PBE+D3 run on antifluorite Li2O finished: V/N = 8 A^3/atom [experiment: volume 8.19 Å³/atom (diffraction)]
r2SCAN run on SrAg2Sn2 [I4/mmm] finished: V/N = 26 A^3/atom [experiment: volume 25.58 Å³/atom (diffraction)]
PET-OMAD-S (machine-learned potential) run on tetragonal ordered In0.5Ga0.5BN2 [I-4] finished: VRH shear modulus G = 142.5 GPa, modulus of elasticity (Hill average) = 357.8 GPa, stiffness matrix element C11 = 421.5 GPa, stiffness matrix element C12 = 160.8 GPa, stiffness matrix element C13 = 189.5 GPa, stiffness matrix element C33 = 295.7 GPa
PBEsol run on tetragonal Hf2TaWN2 [P4mm] finished: stiffness matrix element C33 = 151.5 GPa, stiffness matrix element C44 = 53.96 GPa, Poisson's ratio (Voigt–Reuss–Hill average) = 0.335, vL (polycrystal) = 4.197 km s⁻¹, polycrystalline transverse sound velocity = 2.093 km s⁻¹, Debye temperature from elastic constants = 290.1 K
PBEsol run on Mg2GeO4 [Fd-3m], +0.75% biaxial strain in the (001) plane finished: ρ_calc = 4.328 g/cm3, average distance from each atom to its closest neighbor = 1.869 angstrom, min. Mg–1NN distance = 2.059 angstrom, maximum first-shell Mg–neighbour separation r_max = 2.078 angstrom, lattice strain Δd/d0 of the (001) planes = -0.619 % [experiment: unstrained Mg2GeO4 (spinel, Fd-3m): density 4.389 g/cm³ (single crystal, 298 K)]
PBE run on rock-salt TaC [Fm-3m], at 5 GPa finished: average DOS within approximately ±0.2 eV of the Fermi level = 0.306 states/eV per atom, average vF = 9.851 10⁵ m/s
r2SCAN run on TiRu2Ta [P4/mmm] finished: Debye temperature from elastic constants = 374.9 K
PBEsol run on cubic CsAu [Pm-3m] finished: K0 = 15 GPa
optB88-vdW run on rocksalt TiC finished: average DOS within approximately ±0.4 eV of the Fermi level = 0.155 states/eV per atom
PET-OMAD-S (machine-learned potential) run on hexagonal TaVMoP3 [P-6] finished: enthalpy of formation = -0.9 eV/atom
HSE06@PBE run on rhombohedral AlBP2 [R3m], +1.6% axial strain in the [0001] direction finished: calculated minimum direct energy gap = 2.369 eV
r2SCAN run on L1₁-ordered PtCu, +4.5% axial strain in the [0001] direction (remark: doubtful) finished: average DOS within approximately ±0.2 eV of the Fermi level = 0.380 states/eV per atom
rSCAN run on trigonal Ga2AlN3 [P3m1] finished: directional harmonic mean hole mass ⟨1/mh*⟩⁻¹ = 0.486 m₀
PET-OMat-S (machine-learned potential) run on orthorhombic Ga2NP [Pmc21] finished: Tr(κL)/3 at 300 K = 47.11 W/m·K, average κL at 300 K (isotopically pure) = 48.53 W/m·K
PBE run on rutile-type RuO2, +2.25% axial strain in the [110] direction finished: average DOS within approximately ±0.2 eV of the Fermi level = 0.604 states/eV per atom, elastic strain energy = 6.744 meV per atom, axial stress under uniaxial loading (tensile positive) = 8.659 GPa
PET-OMAD-S (machine-learned potential) run on B3 AlP finished: VRH shear modulus G = 42.91 GPa, modulus of elasticity (Hill average) = 109.8 GPa, stiffness matrix element C11 = 121.2 GPa, stiffness matrix element C12 = 63.55 GPa, stiffness matrix element C44 = 56.04 GPa, Γ-point frequency of the computational cell's topmost phonon branch = 431.4 cm^-1